DFT results

La2Ag4MgCd (space group P4/mmm, #123) by PBEsol → volume per atom 22.6 A^3/atom
zinc blende InP, -1.2% biaxial strain in the (110) plane by PBE → volume per atom 25.9 A^3/atom [experiment: unstrained InP (F-43m): volume = 25.27 Å³/atom (diffraction)]
MgCdZn3S5 (space group R3m, #160) by PBE+D4 → volume per atom 21.1 A^3/atom
SrGa2PbO6 (space group R-3, #148), at 3 GPa by PET-OMat-S (machine-learned potential) → volume per atom 14.6 A^3/atom
wurtzite MgTe (space group P63mc, #186) by PBEsol → volume per atom 33.4 A^3/atom [experiment: volume = 32.42 Å³/atom (diffraction)]
FeNi (space group R-3m, #166) by PET-OMat-S (machine-learned potential) → volume per atom 11.2 A^3/atom [experiment: FeNi (P4/mmm): volume = 11.49 Å³/atom (diffraction)]
ABW-type CsAlSiO4 by PBEsol → volume per atom 16.3 A^3/atom [experiment: volume = 16.22 Å³/atom (diffraction)]
La2C3 (space group I-43d, #220) by PET-MAD-S 1.6 (machine-learned potential) → volume per atom 17.0 A^3/atom [experiment: volume = 17.14 Å³/atom (diffraction)]
PbTa2O6 (space group Pnma, #62) by PBEsol → volume per atom 13.3 A^3/atom
Ga5PSb4 (space group I-4, #82) by PBEsol → volume per atom 26.6 A^3/atom
HfO2 (space group Pca21) by SevenNet-l3i5 (machine-learned potential) → volume per atom 11.3 A^3/atom [experiment: HfO2 (P21/c): volume = 11.53 Å³/atom (diffraction)]
Ga2CS (space group R3m, #160) by SevenNet-l3i5+D3(BJ) (machine-learned potential) → volume per atom 15.7 A^3/atom